Simulation summary

With r²SCAN, we obtain for intermetallic Zr₅CuPb₃ (P6₃/mcm) an atomic volume of 21.9 Å³ per atom.

Calculations on Mo₂CuP (molybdenum copper phosphide) (C2/m) with r²SCAN yield an atomic volume of 13.4 Å³ per atom.

Calculations on LuZr₂N₃ (lutetium zirconium nitride) (Immm) with r²SCAN yield an atomic volume of 12.4 Å³ per atom.

With r2SCAN+rVV10, we obtain for FeIrBr6 (P-31c) an atomic volume of 26.5 Å³ per atom.

Calculations on MgGaAl (Pnma) with r²SCAN yield an atomic volume of 18.3 Å³ per atom.

With r²SCAN, we obtain for Zr₄Al₂S (zirconium aluminum sulfide) (R3̄m) an atomic volume of 20.8 Å³ per atom.

Calculations on α-Cu3V2O8 (P-1) with r2SCAN+U yield an atomic volume of 11.9 Å³ per atom. Experimentally, it has a volume of 11.98 Å³/atom (diffraction).

With PBEsol, we obtain for Sc₅AsSe₄ (Immm) an atomic volume of 19.7 Å³ per atom.

Calculations on CaSc₂Te₄ (calcium scandium telluride) (P2/m) with r2SCAN+rVV10 yield an atomic volume of 31.2 Å³ per atom.

With PBEsol, we obtain for Y3SiN2 (P63/mmc) an atomic volume of 17.0 Å³ per atom.

Calculations on intermetallic ZrTi₂Co₃ (P4/mmm) with r²SCAN yield an atomic volume of 14.3 Å³ per atom.

With r²SCAN, we obtain for PdN₆O₁₄ (P2₁/c) an atomic volume of 13.6 Å³ per atom.

Calculations on spinel Co₃S₄ with BEEF-vdW yield an atomic volume of 15.1 Å³ per atom. Experimentally, it has a volume of 14.84 Å³/atom (diffraction).

Calculations on Cd₂SeS (P4̄m2) with r²SCAN yield an atomic volume of 27.1 Å³ per atom.

With HSE06, we obtain for TiMoN₂ (titanium molybdenum nitride) (P6̄m2) an atomic volume of 9.5 Å³ per atom.

Calculations on BiIn₂Te₃ (bismuth indium telluride) (P3̄m1) with r2SCAN+rVV10 yield an atomic volume of 31.4 Å³ per atom.

Calculations on Mg2MnGa3 (Cmcm) with r²SCAN yield an atomic volume of 16.9 Å³ per atom.

With r²SCAN, we obtain for intermetallic Ca₁₃Hg₂ (P1̄) an atomic volume of 39.0 Å³ per atom.

Calculations on SrLa₂Se₄ (strontium lanthanum selenide) (I4̄2d) with HSE06 yield an atomic volume of 27.2 Å³ per atom.

With r²SCAN, we obtain for VSbO₄ (Pnna) an atomic volume of 12.5 Å³ per atom.

With HSE06, we obtain for RbGaO₂ (rubidium gallium oxide) (Pbca) an atomic volume of 16.4 Å³ per atom.

With r2SCAN+rVV10, we obtain for Bi₈HgCd₇Se₂₀ (bismuth mercury cadmium selenide) (P3m1) (treated as non-magnetic) an atomic volume of 26.2 Å³ per atom.

Calculations on intermetallic Y₂Pd₄Ga₃ (Cmce) with r²SCAN yield an atomic volume of 17.8 Å³ per atom.

With r²SCAN, we obtain for Mg2PtGe2 (C2/m) an atomic volume of 18.2 Å³ per atom.